DFT results

* hexagonal Sc3CoAl3SiGe (P-6): PBEsol volume 16.3 Å³/atom
* tetragonal Mn3Ge (I4/mmm), +0.5% (100) biaxial strain: r2SCAN (remark: not the ground state) volume 13.2 Å³/atom
* TiPdIn (P63/mmc): HSE12 volume 17.1 Å³/atom
* cubic Nb2TiMo (F-43m): PET-OMAD-S (machine-learned potential) volume 16.5 Å³/atom
* tetragonal Al5As4Sb (I-4m2): MS1 volume 24.5 Å³/atom
* monoclinic Ba2La2O2S3 (C2/m): PBEsol volume 25.1 Å³/atom
* orthorhombic GaBAsSb (Pmm2): LDA volume 19.8 Å³/atom
* tetragonal Ga3Al2N5 (I-4m2), external pressure of 4 GPa: PET-OMAD-S (machine-learned potential) volume 10.8 Å³/atom
* V2Mo (I4/mmm): r2SCAN volume 13.9 Å³/atom
* Ti3C2Ge MAX phase: r2SCAN+rVV10 volume 12.2 Å³/atom
* zincblende MgTe: PET-OMat-S+D3(BJ) (machine-learned potential) volume 33.1 Å³/atom; vs measured: MgTe (P63mc): volume = 32.42 Å³/atom (diffraction)
* monoclinic InGaSSe2 (Cc), -0.5% (010) biaxial strain: PBEsol volume 25.3 Å³/atom
* trigonal Sr2CN2F2 (P-3m1), -0.5% [1-100] uniaxial strain: optB88-vdW volume 16.8 Å³/atom
* K2SeCl4 (I4/mmm): vdW-DF2 volume 30.7 Å³/atom
* rhombohedral Sr2AsCl (R-3m): r2SCAN volume 31.3 Å³/atom
* tetragonal TaAu (P4/nmm), SL with (m, n) = (4, 4): EAM (force field) (remark: doubtful: it relaxed to a cell whose proportions differ from the given one's by over 8%) volume 18.0 Å³/atom
* rhombohedral In4S3 (R-3m): LDA volume 22.4 Å³/atom
* tetragonal Sr2ScO3Cl (P4/nmm): PBEsol volume 16.4 Å³/atom
* B2 MnPd (Pm-3m), +2% (110) biaxial strain: HSE06 (remark: not the ground state) volume 15.9 Å³/atom; vs measured: unstrained MnPd (Pm-3m): volume = 15.63 Å³/atom (diffraction)
* MnCuAl2 (P4/mmm): PBEsol volume 12.7 Å³/atom
* 3R-MoSe2, -1.2% (0001) biaxial strain: GFN1-xTB (tight binding) (remark: doubtful: it relaxed to a cell whose proportions differ from the given one's by over 8%) volume 19.8 Å³/atom
* rhombohedral AuBiS2 (R-3m): N12 volume 28.3 Å³/atom
* cubic Pb2AlTaO6 (Fm-3m), external pressure of 1.5 GPa: r2SCAN volume 12.0 Å³/atom
* rhombohedral SrSnSe2 (R-3m): PBEsol volume 28.5 Å³/atom